We ran GFN1-xTB (tight binding) on W2S3Se (P-3m1) and found that its cell volume per atom is 17 Å³/atom.
When orthorhombic AuCuSn8 intermetallic (C222) (-1% biaxial strain in the (001) plane) is calculated with SevenNet-l3i5 (machine-learned potential), the cell volume per atom is 25 Å³/atom.
When rhombohedral cobalt nickel germanide (Co3NiGe4) (R3) is calculated with PBE, the cell volume per atom is 13 Å³/atom.
We ran MACE-MPA-0 (machine-learned potential) on orthorhombic magnesium zinc selenide (Mg5ZnSe6) (Cmmm) and found that its cell volume per atom is 21 Å³/atom.
We ran r²SCAN on rhombohedral ordered Sn0.5Ge0.5 (R-3m) (-4.5% biaxial strain in the (11-20) plane) and found that its cell volume per atom is 28 Å³/atom.
We ran PBE on hexagonal diamond Si (P63/mmc) and found that its cell volume per atom is 20 Å³/atom. Experimentally, Si (Fd-3m) has a volume of 20.02 Å³/atom (300 K, diffraction).
We ran PET-OMat-S (machine-learned potential) on monoclinic ordered Ge0.75Si0.25 (C2/m) and found that its cell volume per atom is 23 Å³/atom.
We ran WC on sphalerite SeZn and found that its cell volume per atom is 23 Å³/atom. Measurements on it find a volume of 22.55 Å³/atom (diffraction).
When TiCu3O4 (P2/m) (at 4.5 GPa) is calculated with PBEsol, the cell volume per atom is 11 Å³/atom.
We ran PBE+D3(BJ) on trigonal Te (P3121) (at 1.5 GPa) and found that its cell volume per atom is 31 Å³/atom. Measurements on Te (P3121) at ambient pressure find a volume of 33.94 Å³/atom (diffraction).
When trigonal ordered Cd0.75Hg0.25S0.5Se0.5 (P3m1) is calculated with PBE, the cell volume per atom is 28 Å³/atom.
When Sr2AlTaO6 (P4/mmm) (-1% uniaxial strain along [100]) is calculated with PBEsol, the cell volume per atom is 12 Å³/atom.